Calculated properties

Hg1 Si1 Te2 (I4/mcm) / r²SCAN+rVV10 / mean surface energy of the equilibrium shape 0.26 J/m² / share of the equilibrium shape on its main form of face 34 % / flatness of the equilibrium shape 1 / elongation of the equilibrium shape 3.22 / sphericity of the equilibrium shape 0.82 / formation energy of a 5 nm particle 0.068 eV per atom
CaBeI4 (P21/c) / r²SCAN+rVV10 / formation energy -1.2 eV per atom
Cu2NiSiTe4 (I-42m) / HSE06 / formation energy -0.2 eV per atom
ferroelectric lithium tantalate (R3c) / r2SCAN / density 7.45 g/cm³ / energy above competing phases -38 meV/atom / cohesive energy 6.53 eV/atom [observed: density 7.45 g/cm³ (3m, single crystal)]
YAg8Al4 (I4/mmm) / r2SCAN / density 7.71 g/cm³ / energy above competing phases -10 meV/atom / cohesive energy 3.40 eV/atom / states at Fermi level 0.31 per eV per atom
Gd2 O6 U1 (P-3m1) / HSE06 / largest atomic moment 6.87 μB / magnetisation 0.00 T / lead of parallel spins over the best other order -2 meV per magnetic atom
sodium bismuthate (R3c) / r²SCANh / volume 13 Å³ per atom [observed: NaBiO3 (R-3): volume 14.31 Å³/atom (diffraction)]
Cs2 Pd1 Te2 (C2/m) / r²SCAN+rVV10 / formation energy -1.0 eV per atom
Y2Ge5 (Pmmn) / r2SCAN / density 6.10 g/cm³ / energy above competing phases 38 meV/atom / cohesive energy 4.50 eV/atom / states at Fermi level 0.33 per eV per atom
Nb1 O3 Ta2 (P4/mmm), (2 1 0) surface plane / r2SCAN / surface energy 2.2 J/m²
Cs1 F4 Tl3 (P4/nmm), (1 1 1) surface plane / r²SCAN+rVV10 / surface energy 0.2 J/m²
C4 N6 Sc5 Th2 Zr3 (Cm) / r2SCAN / formation energy -1.5 eV per atom
chalcopyrite ZnSiAs2 (I-42d) / G0W0@r²SCAN (with r²SCAN's spin-orbit coupling added) / computed excess of the least direct gap over the band gap by G0W0 with spin-orbit coupling 0.00 eV
Ag1 Cs1 I2 (Pcca) / r²SCAN+rVV10 / bulk modulus 15 GPa
Zn2SiO4 (Fd-3m) / r2SCAN / density 5.48 g/cm³ / energy above competing phases 100 meV/atom / cohesive energy 4.87 eV/atom [observed: Zn2SiO4 (willemite, R-3): density 4 g/cm³ (specific gravity)]
Bi8 Mo7 S12 Se14 (P3) / G0W0 with spin-orbit coupling / computed band gap 0.2 eV